compound & symmetry & measured & theory & remark & result \\
\hline
Cs₅K₃S₂Se₂ & Cm & - & DFT (PBEsol) & - & bulk modulus B 16 GPa \\
Ba₂AgGa & R3m & - & r2SCAN meta-GGA & - & near-Fermi-level density of states (DOS, window half-width ≈ 0.2 eV) 0.685 states/eV per atom \\
Cs₂MgSiTe₄ & I-42m & - & PET-OMat-S (machine-learned potential) & - & elastic constant C44 5.21 GPa; VRH Poisson's ratio 0.295; v_L (polycrystal) 2.381 km s⁻¹; transverse elastic wave velocity in the polycrystal 1.284 km s⁻¹; θ_D^el 124.9 K \\
Au₃Li & Fmmm & Au3Li (Pm-3m): volume = 15.68 Å³/atom (diffraction) & mBEEF & - & V/N 15.8 A^3/atom \\
IrCu2Al & P2/m & - & r2SCAN meta-GGA & - & V/N 12.8 A^3/atom \\
Mg₂ZnO₃ & P-6m2 & - & SCAN & - & computed band gap 2.41 eV \\
PtIr2 & P-3m1 & - & DFT-LDA & - & V/N 14.1 A^3/atom \\
Mg₂PbSnS₄ & Pmm2 & - & DFT (PBEsol) & doubtful & orientationally averaged electronic relative permittivity ε_r,∞ 10.93; directionally averaged long-wavelength refractive index 3.306 \\